Calculations on Ca6S5Se [C2/m] (-1% uniaxial strain along [100]) with HISS yield a computed smallest direct gap of 4.411 eV. Calculations on Pb3 Se5 Zn2 [R3m] (+2% biaxial (0001) strain at constant perpendicular cell length) with rVV10 yield a computed smallest direct gap of 0.737 eV. Calculations on Ag2 B1 In1 S4 [I-4] (+2% (001) biaxial strain) with GW (G₀W₀@HSE06) yield a computed smallest direct gap of 2.651 eV. Calculations on As1 Cu2 S8 Sb1 [C2] (keeping the Cu2SbPS8 lattice) with DFT-LDA yield a computed smallest direct gap of 0.675 eV. Calculations on Ca4Si2Se7S [Pm] (+0.8% biaxial strain in the (100) plane) with hybrid DFT (HSE06) yield a computed smallest direct gap of 3.368 eV. Calculations on Lu4S3O4 [Amm2] (on the lattice of Y4S3O4) with RS-DDH yield a computed smallest direct gap of 3.123 eV. Calculations on I1 La1 Pt1 [P-3m1] (+1.5% (0001) biaxial strain) with MGGAC yield a computed smallest direct gap of 1.233 eV. Calculations on Al3 B1 N3 P1 [P3m1] (keeping the Ga3BN3P lattice) with hybrid DFT (HSE06) yield a computed smallest direct gap of 2.033 eV. With hybrid DFT (HSE06), we obtain for CuBO2 [C2/m] a computed smallest direct gap of 3.685 eV. With r2SCAN+SOC, we obtain for Hf1 O4 Zr1 [I41/a] a computed smallest direct gap of 4.915 eV. With B3PW91, we obtain for wurtzite InP [P63mc] (ε_[1-100] = +0.5%, uniaxial) a computed smallest direct gap of 1.614 eV. When InP (P63mc) is measured, the band gap is 1.42 eV (nanostructure, 300 K, photoluminescence). Calculations on As2 Ga4 In1 Sb3 [Imm2] (+2% (001) biaxial strain) with PBEsol+D3(BJ) (remark: doubtful: the gap is so narrow that the bands may be crossed or inverted) yield a computed smallest direct gap of 0.024 eV. Calculations on Fr1 Nb1 S4 Tl2 [I-42m] (ε_[110] = +0.8%, uniaxial) with r2SCANh yield a computed smallest direct gap of 3.420 eV. Calculations on Bi2Te2O7 [C2/m] (+2% uniaxial strain along [100], other dimensions held) with hybrid DFT (HSE06) yield a computed smallest direct gap of 4.195 eV. Calculations on Ag2 As2 Ba1 Ca1 [P-3m1] (+1% (11-20) biaxial strain) with revPBE0+SOC yield a computed smallest direct gap of 0.967 eV, an energy relative to the unstrained cell of 1.500 meV/atom and a mean in-plane stress, positive in tension of 0.919 GPa. With DD-PBE0, we obtain for Cd7 Mg1 S1 Se7 [P3m1] a computed smallest direct gap of 1.794 eV. With hybrid DFT (HSE06), we obtain for Zn3S2Te [R3m] a computed smallest direct gap of 1.324 eV. With r2SCAN+D4, we obtain for In4GaAl3As8 [I-4m2] a computed smallest direct gap of 0.855 eV. Calculations on Ca2 Si1 Te4 [I-42m] with hybrid DFT (HSE06) yield a computed smallest direct gap of 2.284 eV. Calculations on AlAs [P42/mnm] (-1.2% uniaxial strain along [110]) with hybrid DFT (HSE06) yield a computed smallest direct gap of 2.171 eV. Experiment gives unstrained AlAs (F-43m) a smallest direct gap of 3.0 eV (approximate). Calculations on Pt1 S1 Se3 Sn1 [P3m1] with DFT (r2SCAN) yield a computed smallest direct gap of 1.339 eV. With hybrid DFT (HSE06), we obtain for Cd3 Hg2 Mg1 Se6 [P3m1] a computed smallest direct gap of 0.796 eV. Calculations on In1 S2 Y1 [R3m] with LDA (VWN) yield a computed smallest direct gap of 1.883 eV. Calculations on YScAlN3 [P3m1] with LC-ωPBE yield a computed smallest direct gap of 7.706 eV. Calculations on Hg2 Mg1 Se3 [Cmc21] with hybrid DFT (HSE06) yield a computed smallest direct gap of 1.098 eV and a hole mass (harmonic mean over directions) of 0.271 m_e. Calculations on Al1 Ge2 Sb1 [I-42d] with GW (G₀W₀@r2SCAN) yield a computed smallest direct gap of 0.985 eV. With DFT (r2SCAN), we obtain for delafossite YCuO2 [R-3m] (+2% biaxial strain in the (11-20) plane, other dimensions held) a computed smallest direct gap of 2.966 eV. Calculations on Ge1 Sb4 Si1 Zn2 [I-4] with hybrid DFT (HSE06) yield a computed smallest direct gap of 0.862 eV. Calculations on Al1 As2 In5 P4 [P3m1] (keeping the In5AlP4Sb2 lattice) with HSE12s yield a computed smallest direct gap of 0.654 eV. Calculations on Si1 Sn1 [P63mc] (+1% (0001) biaxial strain) with LAK yield a computed smallest direct gap of 0.844 eV. With AM05, we obtain for Al1 Rb1 Si1 [P-6m2] a computed smallest direct gap of 0.666 eV. With HSEsol, we obtain for Ge2 Si1 Sn1 [Pmm2] (pressurized to 3 GPa) a computed smallest direct gap of 0.657 eV.